TcRu2RhB4 [P-6m2, No. 187], spin-orbit: if heavy by r2SCAN meta-GGA -> Allen-Dynes logarithmic average frequency ωln (r2SCAN, any SOC correction included) 35.9 meV, product λ⟨ω²⟩ of EPC constant and mean square phonon frequency in r2SCAN, with any SOC correction 643 meV²
Rb4Pd2PoSe2S [Pmma], (201) surface by r2SCAN+rVV10 -> surface energy 0.3 J m⁻²
Ti2InO [P63/mmc, No. 194], spin-orbit: if heavy by r2SCAN meta-GGA -> Allen-Dynes logarithmic average frequency ωln (r2SCAN, any SOC correction included) 16.7 meV, defect-free London length λL calculated with r2SCAN, including the spin-orbit correction if any 100 nm, ξ0 (clean limit, r2SCAN + any SOC correction) 10 nm, relative spread of the superconducting gap over the Fermi surface (r2SCAN, with any SOC correction) 34 %, product λ⟨ω²⟩ of EPC constant and mean square phonon frequency in r2SCAN, with any SOC correction 678 meV²
MgAl2SiP4 [Pmn21, No. 31] by HSE06 hybrid DFT -> computed energy gap 2.4 eV
Sb2SeS2 [R-3m, No. 166] by r2SCAN+rVV10 -> computed energy gap 0.7 eV; vs measured: Sb2SeS2 (alloy, Pnma): band gap 1.42 eV (film, optical transmission)
yttrium tritelluride (YTe3) [P21/m, No. 11], wavelength: 795, thickness: 10 by r2SCAN+rVV10, from the optical spectrum -> Drude plasma frequency 2.64 eV
zinc phosphate (Zn3(PO4)2) [P21/c, No. 14] by Boltzmann equation in r2SCAN -> off-diagonal share of κ_lat at 300 K with the r2SCAN meta-GGA 21 %, ratio of largest to smallest principal lattice thermal conductivity at 300 K from the phonon Boltzmann equation at the r²SCAN level 1.33, minimum principal component of κph(300 K) from the BTE at the r²SCAN level 1.95 W/(m K), mean relative phonon linewidth at 300 K (r2SCAN) 3.9 %, mean κ_lat at T = 300 K obtained by solving the phonon Boltzmann equation with r2SCAN force constants 2.34 W/(m K)
HfV3O9 [Cc, No. 9] by r2SCAN+U -> shear modulus μ 25 GPa, Young's modulus E 62 GPa